{"formula": "lenaite (FeAgS2)", "xc": "HSE06", "theoretical band gap [eV]": 1.88, "expt.": "FeAgS2 (I-42d): band gap 0.88 eV (nanostructure, optical measurements on nanowire ensembles)"}
{"formula": "Ag4Zn3Al2", "sg": "P-1", "case": "interstitial He", "xc": "r2SCAN", "remark": "with the framework broken", "binding energy of an extra helium atom to the host lattice [eV]": -2.92}
{"formula": "bismutocolumbite (NbBiO4)", "xc": "DD-RSH-CAM with spin-orbit coupling", "theoretical band gap [eV]": 4.75, "expt.": "optical gap 3.08 eV (at an unstated temperature, by diffuse reflectance, on a polycrystal)"}
{"formula": "AlY4Se2", "sg": "I4/mmm", "xc": "r2SCAN", "E_f [eV per atom]": -1.22}